At the MACE-MPA-0+D3(BJ) (machine-learned potential) level, In<sub>4</sub>Te<sub>3</sub>S (Pm) shows a mean atomic volume of 33 A^3/atom. According to PBE, a neutral selenium-on-tungsten antisite (next to 6 Se) in W<sub>2</sub>SSe<sub>3</sub> (P3m1) (relative to the pure elements, supercell of 24 atoms) (remark: doubtful: it includes the strain energy of another functional's geometry) has a formation energy E<sub>f</sub> of 5.4 eV. Measurements on NaYS2 (R-3m) find a band gap of 4.01 eV (doped, band edge in photoluminescence excitation). According to LDA, a neutral Na-on-Y antisite in NaYS2 (R-3m) (28-atom cell) has a calculated max. energy gap near E<sub>F</sub> of 2.346 eV and a calculated highest occupied to lowest unoccupied eigenvalue gap of 0.000 eV. At the PBEsol level, a neutral Zr vacancy in HfZrO4 (Pc) (24-atom cell) (remark: doubtful) shows a total magnetic moment per cell of 0.374 μ_B and a maximum local spin moment of 0.093 μ_B. At the optB88-vdW level, nitrogen on the oxygen site in CrReO<sub>4</sub> (chromium rhenium oxide) (P-43m) (doped with 12.5% nitrogen) shows a total magnetic moment per cell of 9 μ_B and a maximum local spin moment of 3.810 μ_B. At the LDA level, boron on the carbon site (site 2 of 2) in epsilon-Fe2N-type ditungsten carbide (substituted fraction x = 1/9) (remark: doubtful: it includes the strain energy of another functional's geometry) shows a ΔE<sub>sub</sub> of -0.3 eV. According to MEAM (force field), B19 TiPt(100) surface (Pmma) (13.7-Å-thick slab) has a specific surface energy of 2.5 J m-2. In experiments on the (110) surface of Ag (Fm-3m), the work function is 4.1 eV (single crystal, (110) face, recommended from several methods). According to PBEsol, fcc silver(110) surface (7.2-Å-thick slab) has a work function of 4.3 eV. According to PBEsol, In<sub>4</sub>GaP<sub>2</sub>As<sub>3</sub> (Imm2) has a mean atomic volume of 26 A^3/atom. At the PBE level, a neutral Zr-on-Ti antisite in ZrTiN2 (R-3m) (28-atom cell, from the pure elements) shows a formation energy E<sub>f</sub> of 0.1 eV. At the PBE level, the (100) surface of RuNiGe<sub>2</sub> (ruthenium nickel germanide) (P2<sub>1</sub>) (9.5-Å-thick slab) shows a DOS within ~0.2 eV of E<sub>F</sub> of 0.560 states/eV per atom. According to r2SCAN+rVV10, a neutral titanium-on-cobalt antisite (site 2 of 2) in TiMoCo<sub>6</sub> intermetallic (P-6m2) (relative to the pure elements, supercell of 24 atoms) (remark: doubtful: it includes the strain energy of another functional's geometry) has a formation energy E<sub>f</sub> of -0.7 eV. At the PBEsol level, the (100) surface of Ru<sub>2</sub>Cu<sub>3</sub>Al<sub>5</sub> intermetallic (C2/m) (12.1-Å-thick slab) shows a specific surface energy of 2.3 J m-2. According to optB88-vdW, VIr<sub>3</sub> intermetallic (I4/mmm) (remark: doubtful: it includes the strain energy of another functional's geometry) has a formation enthalpy of -0.4 eV/atom. At the PBE+D3(BJ) level, Mo<sub>3</sub>Se<sub>2</sub>S<sub>4</sub> (P1) shows a mean atomic volume of 18 A^3/atom. At the MACE-MPA-0 (machine-learned potential) level, La<sub>2</sub>TeSO<sub>2</sub> (Aem2) shows a polycrystalline shear wave velocity of 2.247 km s⁻¹ and a Debye temperature from elastic constants of 270.1 K.